Co<sub>3</sub>Ge<sub>2</sub>Mo<sub>3</sub>Si<sub>2</sub> [Pm] / PET-OMat-S (machine-learned potential) / atomic volume 14 Å^3/atom
Heusler Co<sub>2</sub>SnTi, (110)-oriented surface, 4.2 Å thick film / r2SCAN meta-GGA (remark: doubtful) / DOS within ~0.2 eV of E<sub>F</sub> 0.723 states/eV per atom / spin polarization around the Fermi energy -31.48 % / maximum local spin moment 1.007 Bohr magnetons
AgKO<sub>2</sub> [P2<sub>1</sub>/c] / DFT (PBEsol) / harmonic mean of the directional hole effective masses 1.465 m_0 / G<sub>H</sub> 27.93 GPa / E<sub>VRH</sub> 72.93 GPa / Poisson's ratio from the Hill-averaged bulk and shear moduli 0.306 / aggregate compressional wave velocity V<sub>P</sub> 4.494 km/s
smithsonite (CO<sub>3</sub>Zn), neutral carbon vacancy, supercell of 40 atoms / DFT-LDA / total spin magnetic moment of the cell 3.99 Bohr magnetons / maximum local spin moment 0.932 Bohr magnetons
NaLaOSe [R3m], (11-20) surface, 12.0 Å film / HSE06@PBE / electron affinity (EA) 2.1 eV
In2V2O3S3 [C2] / DFT-LDA / DOS within ~0.4 eV of E<sub>F</sub> 0.442 states/eV per atom / spin polarization around the Fermi energy 71.39 % / maximum local spin moment 1.769 Bohr magnetons
BRbSe<sub>3</sub> [P2<sub>1</sub>/c], (010)-oriented surface, 12.3 Å thick film / MS2 (remark: doubtful: it includes the strain energy of another functional's geometry) / surface energy σ 0.1 J/m^2
Al<sub>3</sub>N<sub>4</sub>Y [Cm], (010)-oriented surface, 8.2 Å thick film / HSE06@PBE / theoretical minimum direct band gap 3.053 eV
Ba<sub>3</sub>NbO<sub>9</sub>SrTa [P3m1] / r2SCAN meta-GGA / mixing energy relative to Ba<sub>3</sub>SrNb<sub>2</sub>O<sub>9</sub> and Ba<sub>3</sub>SrTa<sub>2</sub>O<sub>9</sub> in the P-3m1 structure -0.258 meV per atom
BaS<sub>2</sub>Sn [P2<sub>1</sub>/c], (010)-oriented surface, 6.2 Å thick film / r2SCAN meta-GGA / surface energy σ 0.2 J/m^2
AgPdZn<sub>2</sub> [P2/m] / LAK / DOS within ~0.4 eV of E<sub>F</sub> 0.265 states/eV per atom
In<sub>3</sub>SSe<sub>2</sub> [Cm], freestanding sheet, 1-layer slab / rev-vdW-DF2 / electron affinity (EA) 4.6 eV
Se<sub>3</sub>TeW<sub>2</sub> [Pmn2<sub>1</sub>], freestanding sheet, thickness of 2 layers / rev-vdW-DF2 (remark: doubtful) / valence band maximum below the vacuum level 4.6 eV
K<sub>3</sub>P [P6<sub>3</sub>/mmc], (10-11)-oriented surface, 8.9 Å thick film / PBE+D3 (remark: doubtful: it includes the strain energy of another functional's geometry) / surface energy σ 0.4 J/m^2
CoNiCu [C2/m] / EAM (force field) / atomic volume 11 Å^3/atom
HfMoN<sub>2</sub> [P-6m2], (11-20)-oriented surface, 5.9 Å thick film / PET-OMat-S (machine-learned potential) / surface energy σ 1.8 J/m^2
Fe<sub>2</sub>NiO<sub>3</sub>, (001) surface slab, thickness ~13 Å, Co replacing the outermost Fe atoms / DFT (PBE) (remark: doubtful) / DOS within ~0.2 eV of E<sub>F</sub> 0.753 states/eV per atom
B6P [R-3m], (10-11) surface, 9.5 Å film / r2SCAN+D3(BJ) / work function Φ 5.9 eV
Co<sub>2</sub>Hf [Fd-3m], cobalt-site iron, 1 of 16 replaced / DFT (PBEsol) (remark: doubtful) / spin polarization around the Fermi energy -24.11 % / total spin magnetic moment of the cell 8.321 Bohr magnetons / maximum local spin moment 1.617 Bohr magnetons
ZrTa4C5 [C2/m], (100) surface, 18.3 Å film / PET-MAD-S 1.6 (machine-learned potential) / surface energy σ 3.6 J/m^2
γ-In<sub>2</sub>S<sub>3</sub> [P-3m1], freestanding sheet, thickness of 3 layers / r2SCAN+D3(BJ) / electron affinity (EA) 6.0 eV
AlCoCu [F-43m] / DFT (PBEsol) / lattice constant a 5.469 Å
As<sub>2</sub>BaCu<sub>2</sub> [I4/mmm], arsenic-site antimony, 1 of 10 replaced / DFT (PBEsol) / substitution energy 0.3 eV
IrNiPdRuSi<sub>8</sub> [P2/m] / DFT-LDA / theoretical band-gap energy 0.0 eV
PtPdNi2 [Pmmm] / MACE-MPA-0 (machine-learned potential) / E<sub>f</sub> 0.0 eV/atom
SSn [Pnma], (010)-oriented surface, 4.0 Å thick film / DFT (PBEsol) / electron affinity (EA) 4.0 eV [experiment: SSn (Pnma): electron affinity 3.65 eV (single crystal, 300 K, XPS and IPES)]
Al<sub>4</sub>AsPSb<sub>2</sub> [Cm] / DFT (PBE) (remark: doubtful) / orientationally averaged electronic relative permittivity ε<sub>r</sub>,∞ 10.79
cubic Li<sub>2</sub>S / r2SCAN meta-GGA / atomic volume 15 Å^3/atom [experiment: volume 15.62 Å³/atom (diffraction)]
NbWS4 [P-6m2], Ta substituting for Nb, 1 in 4 / PBE+D3(BJ) / lattice constant a 3.224 Å / unit-cell parameter c 12.00 Å / average of the 6 shortest interatomic distances from the doping site 2.447 Å / relative change in volume per atom 0.171 %
4H-CSi [P6<sub>3</sub>mc], carbon-site nitrogen (site 1 of 2), 1 of 16 replaced / LAK (remark: doubtful: it includes the strain energy of another functional's geometry) / substitution energy 0.7 eV
Ti2HfCN2 [Immm], Bi substituting for Ti, under -0.8% of biaxial strain in the (100) plane (on the ordered crystal's own axes), 25% Bi / LDA (VWN) / DOS within ~0.4 eV of E<sub>F</sub> 0.336 states/eV per atom
InGa7Al2As10 [Pm] / PET-OMat-S (machine-learned potential) / atomic volume 24 Å^3/atom